DFT results

LaPtAl3 (I4mm) (on the lattice of SrPtAl3) was studied in HSE06 hybrid DFT, where its computed band gap equals 0.0 eV.
LaYV2O8 (I-4m2) (at 9 GPa) was studied in HSE06 hybrid DFT, where its computed band gap equals 4.6 eV.
ordered MgSe0.2Te0.8 (I-4m2) (-3% biaxial strain in the (001) plane, other dimensions held) was studied in PBEsol+D3, where its computed band gap equals 2.5 eV.
Within HISS, In3Ga2Al2Sb7 (I-4m2) is found to have a computed band gap of 1.2 eV.
strontium titanium oxide (SrTiO3) (R-3) was studied in vdW-DF-cx, where its computed band gap equals 3.7 eV. Experimentally, SrTiO3 (Pm-3m) has a band gap of 3.2 eV (powder, photoelectrochemical photocurrent spectrum).
Within PBEsol+D3, GaAl2P2Sb (I-4m2) (at 1 GPa) is found to have a computed band gap of 0.9 eV.
CdZn2STe2 (I-4m2) was studied in HSE06 hybrid DFT, where its computed band gap equals 1.7 eV.
AgInSTe (Cc) was studied in HSE06 hybrid DFT, where its computed band gap equals 1.2 eV.
Within HSE12s, Ac3LuO4Se2 (Cm) is found to have a computed band gap of 3.1 eV.
Within HSE06 hybrid DFT, indium zirconium bromide (In2ZrBr6) (P-3m1) is found to have a computed band gap of 2.9 eV.
Within HSE12s, Sr2ScO4 (I4/mmm) is found to have a computed band gap of 0.0 eV.
potassium calcium cobalt hydride (KCaCoH6) (F-43m) was studied in GW (G0W0 from HSE06), where its computed band gap equals 4.5 eV.
La2ScAg3 (P4/mmm) (on the lattice of Ca2ScAg3) was studied in HSEsol, where its computed band gap equals 0.0 eV.
Within HISS, lanthanum aluminum silicide (LaAlSi2) (P-3m1) is found to have a computed band gap of 0.0 eV.
Within DD-RSH-CAM, chalcopyrite MgGeSb2 is found to have a computed band gap of 0.9 eV.
thallium vanadium selenide (Tl3VSe4) (I-43m) was studied in r2SCAN meta-GGA, where its computed band gap equals 1.8 eV.